Computed values

crystal  symmetry  case  expt.  functional  remark  result
Fe₂B  I4/mcm  -  ordered moment 1.9 μB (tetragonal CuAl2-type, for Fe)  GGA-PBE  -  density of states within about 0.4 eV of the Fermi level 0.857 states/eV per atom; spin polarisation near the Fermi level -7.75 %; largest spin moment on one atom 1.683 μB
Al4HfZrC5  R3m  -  -  rev-vdW-DF2  -  density of states within about 0.4 eV of the Fermi level 0.160 states/eV per atom
Ge₃S₂Se₃Te  -  free-standing 2D crystal  -  GGA-PBE  -  density of states within about 0.4 eV of the Fermi level 0.271 states/eV per atom
C49 HfSi₂  -  Ge(Si) center (next to 4 Hf and 4 Si), 25% Ge  -  DFT-LDA  -  density of states within about 0.4 eV of the Fermi level 0.256 states/eV per atom
Ni₃CuAuAg₃Sn₄  P2/m  -  -  GGA-PBE  -  density of states within about 0.4 eV of the Fermi level 0.402 states/eV per atom
AgAl  P6̄m2  V(Al)⁰ center, under +0.8% of biaxial strain in the (0001) plane, 36-atom cell  -  GGA-PBEsol  doubtful  density of states within about 0.4 eV of the Fermi level 0.242 states/eV per atom
Zr₄CuHg  P4/mmm  Cu(Hg)⁰ center, 24-atom cell  -  GGA-PBE  -  density of states within about 0.4 eV of the Fermi level 0.853 states/eV per atom
Ti₃AlN₄  P3m1  -  -  r2SCAN meta-GGA  -  density of states within about 0.4 eV of the Fermi level 0.524 states/eV per atom
TaNbAsP  Imm2  -  -  GGA-PBE  -  density of states within about 0.4 eV of the Fermi level 0.231 states/eV per atom
NbC  Immm  -  -  GGA-PBEsol  -  density of states within about 0.4 eV of the Fermi level 0.358 states/eV per atom; Drude plasma energy (mean over directions) 7.566 eV; resistivity times mean free path, ρλ (mean over directions) 7.115 10⁻¹⁶ Ω m²
CuAl3  C2/m  Sn substituting for Al (next to 9 Al and 3 Cu), 1 in 27  -  GGA-PBEsol  -  density of states within about 0.4 eV of the Fermi level 0.351 states/eV per atom
delta-MoN  P63mc  W substituting for Mo (site 2 of 2), 1 in 16  -  DFT-LDA  -  density of states within about 0.4 eV of the Fermi level 0.392 states/eV per atom
Li₆AgZn  R3̄m  Liᵢ⁰ center, 32-atom cell  -  GGA-PBEsol  -  density of states within about 0.4 eV of the Fermi level 0.400 states/eV per atom
W  Im-3m  -  -  AM05  -  density of states within about 0.4 eV of the Fermi level 0.453 states/eV per atom
WMoAl10  P312  Zn substituting for Al (site 4 of 5), 1 in 30  -  GGA-PBE  -  density of states within about 0.4 eV of the Fermi level 0.215 states/eV per atom
ScTaInC  P-6m2  -  -  LDA (VWN)  -  density of states within about 0.4 eV of the Fermi level 0.390 states/eV per atom
ε-FeSi-type NiSi  -  V(Ni)⁰ center, 32-atom cell  -  GGA-PBE  -  density of states within about 0.4 eV of the Fermi level 0.374 states/eV per atom
SnSi₄C₃Ge₂  R3m  -  -  r2SCAN meta-GGA  -  density of states within about 0.4 eV of the Fermi level 0.106 states/eV per atom
Sn3Hf3S6Te5Se  P31m  -  -  GGA-PBE  -  density of states within about 0.4 eV of the Fermi level 0.203 states/eV per atom
W2SeTe3  Pm  -  -  r2SCAN+rVV10  -  density of states within about 0.4 eV of the Fermi level 0.247 states/eV per atom
In  I4/mmm  Mg(In) center, 1 in 27  -  GGA-PBEsol  -  density of states within about 0.4 eV of the Fermi level 0.436 states/eV per atom
rock-salt ZrN  -  -  -  DFT-LDA  -  density of states within about 0.4 eV of the Fermi level 0.324 states/eV per atom
TaWGe₂Si₂  Amm2  -  -  GGA-PBEsol  -  density of states within about 0.4 eV of the Fermi level 0.272 states/eV per atom
face-centered cubic Ru  -  Nᵢ⁰ center, 27-atom cell  -  GGA-PBEsol  -  density of states within about 0.4 eV of the Fermi level 0.956 states/eV per atom
Nb₂Ru₃Co₃  P4̄m2  -  -  GGA-PBE  -  density of states within about 0.4 eV of the Fermi level 1.083 states/eV per atom
TaWO3  Cm  -  -  GGA-PBEsol  -  density of states within about 0.4 eV of the Fermi level 0.313 states/eV per atom
GeSi₇C₄  P3m1  -  -  GFN1-xTB (tight binding)  -  density of states within about 0.4 eV of the Fermi level 0.136 states/eV per atom
ZrNbO₄  P4̄m2  -  -  DFT-LDA  doubtful  density of states within about 0.4 eV of the Fermi level 0.488 states/eV per atom
HfTiSe4  P-3m1  neutral Hf interstitial, 24-atom cell  -  PBE+D3(BJ)  -  density of states within about 0.4 eV of the Fermi level 0.419 states/eV per atom
CrB-type MoB  -  V(Mo)⁰ center, 28-atom cell  -  DFT-LDA  -  density of states within about 0.4 eV of the Fermi level 0.406 states/eV per atom
ZrTiSi4  Amm2  neutral Ti vacancy, 30-atom cell  -  r2SCAN meta-GGA  -  density of states within about 0.4 eV of the Fermi level 0.236 states/eV per atom
Ge-I  -  -  -  GFN1-xTB (tight binding)  -  density of states within about 0.4 eV of the Fermi level 0.058 states/eV per atom